SevenNet-0 (machine-learned potential) run on LaLuAl2O6 (space group Imm2) (remark: without LO-TO splitting) finished: highest-frequency Γ mode without LO–TO splitting = 726 cm^-1
PET-OMAD-S (machine-learned potential) run on cadmium telluride CdTe (space group P6_222) (remark: without LO-TO splitting) finished: highest-frequency Γ mode without LO–TO splitting = 171 cm^-1; vs measured: CdTe (F-43m): highest zone-centre phonon = 141 cm⁻¹ (Raman scattering)
MACE-MPA-0 (machine-learned potential) run on BN, two-dimensional (2D) nanosheet, +3% biaxial strain in its plane (remark: without LO-TO splitting) finished: highest-frequency Γ mode without LO–TO splitting = 703 cm^-1
DFT (LDA) run on AsIn2Sb (space group P-4m2), on the lattice of In2PSb (remark: without LO-TO splitting) finished: highest-frequency Γ mode without LO–TO splitting = 226 cm^-1
PET-OMat-S (machine-learned potential) run on B2 MgY (remark: without LO-TO splitting) finished: highest-frequency Γ mode without LO–TO splitting = 220 cm^-1
DFT (PBEsol) run on As4CsF13 (space group I-4) (remark: without LO-TO splitting) finished: highest-frequency Γ mode without LO–TO splitting = 657 cm^-1
SevenNet-0+D3(BJ) (machine-learned potential) run on Sb2Te3 (space group R-3m) (remark: without LO-TO splitting) finished: highest-frequency Γ mode without LO–TO splitting = 168 cm^-1; vs measured: highest zone-centre phonon = 165 cm⁻¹ (rhombohedral, Raman spectroscopy)
DFT (PBEsol) run on rocksalt ClK (space group Fm-3m) (remark: doubtful; without LO-TO splitting) finished: highest-frequency Γ mode without LO–TO splitting = 139 cm^-1; vs measured: highest zone-centre phonon = 145.4 cm⁻¹
PET-MAD-S 1.6 (machine-learned potential) run on Ba4Bi2PN (space group Amm2) (remark: without LO-TO splitting) finished: highest-frequency Γ mode without LO–TO splitting = 282 cm^-1
GFN1-xTB (tight binding) run on Al3As2P (space group P3m1) (remark: without LO-TO splitting) finished: highest-frequency Γ mode without LO–TO splitting = 429 cm^-1
DFT (r2SCAN) run on GeN8Si5 (space group Pm), -3.6% biaxial strain in the (100) plane, other dimensions held (remark: without LO-TO splitting) finished: highest-frequency Γ mode without LO–TO splitting = 1157 cm^-1
PET-OMAD-S (machine-learned potential) run on CsCl-type AgMg, +3% biaxial strain in the (001) plane, other dimensions held (remark: without LO-TO splitting) finished: highest-frequency Γ mode without LO–TO splitting = 187 cm^-1